Calculated properties

| formula | space group | system | theory | remark | result | experiment |
|---|---|---|---|---|---|---|
| ordered Zn₀.₂₅Cd₀.₇₅Te | P4̄3m | neutral H at an interstitial site, pure-element reservoirs, 32-atom supercell | PBE+D3(BJ) | doubtful: it includes the strain energy of another functional's geometry | E_f 2.1 eV | - |
| CaC₂ (001) | I4/mmm | slab thickness = 15.8 Å | DFT-LDA | - | ionization potential 6.1 eV | - |
| Zn₃Mg₃Te₂Se₄ | Cm | - | HSE06@PBE | - | theoretical E_gap 2.4 eV | - |
| wurtzite InN | P63mc | - | SCAN | - | theoretical E_gap 0.0 eV | band gap = 0.69 eV |
| Al₂NiCo (110) | P4/mmm | slab thickness = 4.1 Å | DFT (PBEsol) | - | net spin moment 0.0 Bohr magnetons per atom | - |
| ordered Hf₀.₅Zr₀.₅B₂ | Immm | - | revTPSS | doubtful: it includes the strain energy of another functional's geometry | heat of formation -1.1 eV per atom | - |
| ordered BeTe₀.₂₅Se₀.₇₅ | P4̄3m | neutral Be self-interstitial, pure-element reservoirs, 32-atom supercell | DFT (PBEsol) | - | E_f 3.7 eV | - |
| ordered Zr₀.₅Ti₀.₅O₂ (010) | P2/c | slab thickness = 11.0 Å | vdW-DF-cx | - | theoretical E_gap 2.8 eV | bulk Zr0.5Ti0.5O2 (alloy, Pbcn): band gap = 3.65 eV (diffuse reflectance at room temperature) |